Computed values

With LDA, we obtain for SrSO3 (strontium sulphite) (P2_1/m, no. 11) an average volume per atom of 13 A^3/atom.

With r²SCAN, we obtain for ordered SnS1.5Se0.5 (Imm2, no. 44) (+1.5% biaxial strain in the (001) plane) an average volume per atom of 25 A^3/atom.

With PBEsol, we obtain for Cs2PbSnI6 (P4/m, no. 83) an average volume per atom of 46 A^3/atom.

With AM05, we obtain for CuCd (Pm-3m) an average volume per atom of 15 A^3/atom.

Calculations on WReSe3Te (P3m1, no. 156) (at 6 GPa) with rev-vdW-DF2 yield an average volume per atom of 20 A^3/atom.

Calculations on PdNiGe2 (Pmn21) (-1% uniaxial strain along [001]) with MACE-MPA-0 (machine-learned potential) yield an average volume per atom of 15 A^3/atom.

With MACE-MPA-0 (machine-learned potential), we obtain for GeSi4C (P3m1, no. 156) (+1% biaxial strain in the (0001) plane) an average volume per atom of 18 A^3/atom.

With PBEsol, we obtain for PbHgSSe (P4/mmm, no. 123) an average volume per atom of 24 A^3/atom.

With PET-OMAD-S (machine-learned potential), we obtain for BeCd2HgS4 (Pm) an average volume per atom of 22 A^3/atom.

Calculations on GeSi2 (P-3m1, no. 164) (+1.2% biaxial strain in the (0001) plane) with MACE-MPA-0 (machine-learned potential) yield an average volume per atom of 22 A^3/atom.

With PET-OMat-S (machine-learned potential), we obtain for Na2HgO2 (I4/mmm, no. 139) an average volume per atom of 16 A^3/atom. Measurements on it find a volume of 15.49 Å³/atom (diffraction).

With r²SCAN, we obtain for RuWCN (P3m1, no. 156) an average volume per atom of 10 A^3/atom.

Calculations on tetragonal BaNi2As2 (-1.5% uniaxial strain along [001]) with PBEsol yield an average volume per atom of 19 A^3/atom.

Calculations on GdScTe2 (R-3m, no. 166) with PBEsol yield an average volume per atom of 27 A^3/atom.

Calculations on Mg4As2Te (P-6m2) with r²SCAN yield an average volume per atom of 30 A^3/atom.

With r²SCAN, we obtain for Cs2SnI6 (Fm-3m) (+2% uniaxial strain along [001]) an average volume per atom of 46 A^3/atom. In the lab, unstrained Cs2SnI6 (Fm-3m) shows a volume of 43.67 Å³/atom (293 K, diffraction).

Calculations on CeCo2SnGe (I4mm) with PBE yield an average volume per atom of 18 A^3/atom.

Calculations on PtCu2 (P-3m1, no. 164) (+1.5% biaxial strain in the (0001) plane) with EAM (force field) yield an average volume per atom of 13 A^3/atom.

Calculations on calcite-type gallium orthoborate with CHGNet 0.3.0 (machine-learned potential) yield an average volume per atom of 9 A^3/atom. In the lab, it shows a volume of 8.53 Å³/atom (100 K, diffraction).

With PBE, we obtain for KLaBiTaO6 (P4mm, no. 99) (remark: doubtful) an average volume per atom of 17 A^3/atom.

Calculations on MnCoPtCu (Pmmm) with PBEsol yield an average volume per atom of 12 A^3/atom.

Calculations on 18R-zinc monosulfide (R3m, no. 160) with PET-OMat-S (machine-learned potential) yield an average volume per atom of 20 A^3/atom. Experimentally, ZnS (10-layer polytype, P63mc) has a volume of 19.76 Å³/atom (diffraction).

With PBE, we obtain for Cr6RuCoN2 (P4/mmm, no. 123) an average volume per atom of 11 A^3/atom.

Calculations on fluorite-type Al2Cu (+1% biaxial strain in the (111) plane) with PET-MAD-S 1.6 (machine-learned potential) yield an average volume per atom of 16 A^3/atom. Experimentally, unstrained Al2Cu (I4/mcm) has a volume of 14.96 Å³/atom (diffraction).